DFT results

Formula; Symmetry; Case; Functional; Remark; Highest phonon wavenumber at q = 0 (without LO–TO splitting) [cm⁻¹]; measured
Mo1 Ta1 W2; Immm, no. 71; -; hybrid DFT (HSE06); without LO-TO splitting; 260; -
Mg3 S2 Se1 Te3 Zn3; Cm, no. 8; +2% [010] uniaxial strain, lateral dimensions fixed; DFT (r2SCAN); without LO-TO splitting; 322; -
Ti2Pt2S3Se5; Pm; +2.25% uniaxial strain along [001]; r²SCAN+D3(BJ); without LO-TO splitting; 343; -
Nb1 Rh1 Sn1; F-43m, no. 216; -; DFT (r2SCAN); without LO-TO splitting; 222; -
Al6 As1 P2 Sb3; P3m1, no. 156; -; PET-OMat-S (machine-learned potential); without LO-TO splitting; 426; -
gamma-GaSe; -; applied [11-20]–[1-100] shear of +3%; PET-OMAD-S+D3(BJ) (machine-learned potential); without LO-TO splitting; 307; unstrained GaSe (γ, R3m): highest zone-centre phonon 307.4 cm⁻¹ (single crystal, 298 K, A1 mode, Raman scattering)
Te; R-3, no. 148; at a pressure of 0.5 GPa; hybrid DFT (HSE06); without LO-TO splitting; 154; Te (crystalline tellurium, P3121) at ambient pressure: highest zone-centre phonon 142 cm⁻¹ (Raman scattering)
MgNi2Al; P4/mmm; +2.25% uniaxial strain along [110], other dimensions held; DFT (PBEsol); without LO-TO splitting; 320; -
K2CdSiSe4; I-42m; on the lattice of K2CdSiTe4; DFT (r2SCAN); without LO-TO splitting; 387; -
chalcopyrite AgAlTe2; -; at a pressure of 8 GPa; DFT (r2SCAN); without LO-TO splitting; 361; -
Ba1 Ga1 Zn1; C2/m, no. 12; -; DFT (PBEsol); without LO-TO splitting; 166; -
Au1 Ni1 Te1; F-43m, no. 216; same cell size and shape as NiCuTe; DFT (r2SCAN); without LO-TO splitting; 242; -
Ca1 Se2 Sn1; R-3m, no. 166; -; DFT (PBEsol); without LO-TO splitting; 203; -
Al2 Y1 Zn2; I4/mmm, no. 139; -; hybrid DFT (HSE06); without LO-TO splitting; 292; -
Ca1 O6 Sc2 Zr1; R3, no. 146; at a pressure of 2.5 GPa; DFT (PBEsol); without LO-TO splitting; 664; -
B3 BeS; -; +1% [001] uniaxial strain; PET-OMat-S (machine-learned potential); without LO-TO splitting; 553; -